Simulation summary

Crystal	Symmetry	Case	Functional	Calculated band-gap energy [eV]	experiment
ordered YSc0.5In1.5N3	C2	+2.4% [001] uniaxial strain, lateral dimensions fixed	r2SCAN meta-GGA	1.60	-
ScSr2VO6	P4/mmm	-	PBEsol+U	0.00	-
ε-InSe	P-6m2	-2.4% biaxial strain in the (0001) plane, other dimensions held	PBE+D3(BJ)	0.63	unstrained InSe (P-6m2): band gap = 1.31 eV (4 K, near-band-edge photoluminescence peak)
sodium orthovanadate (Na3VO4)	I-42m	-	GW (G0W0 from PBE)	6.24	-
Ge3Si5	P3m1	-1.5% biaxial strain in the (0001) plane	HSE06 hybrid DFT	0.92	-
2H-SnS2	P-3m1	-1% biaxial strain in the (0001) plane	DFT-LDA	1.15	unstrained SnS2 (P-3m1): band gap = 2.29 eV (300 K, piezoreflectance)
ordered SnS1.5Se0.5	Imm2	uniaxial strain ∥ [100]: +2.4%	HSE06@PBE	1.58	-
RbAuC2N2	R-3	+0.8% biaxial strain in the (0001) plane	DFT (PBE)	3.42	-
Pb2MgS2Se	P-3m1	-	PBE0	1.36	-
ZrVSe4	Pc	-	LAK	0.00	-
TlI-type AgCl	Cmcm	-	PW91	0.43	AgCl (NaCl structure, Fm-3m): band gap = 3.25 eV (indirect, at low temperature)
AuGaF4	Cmmm	-	HSE06@PBE	1.44	-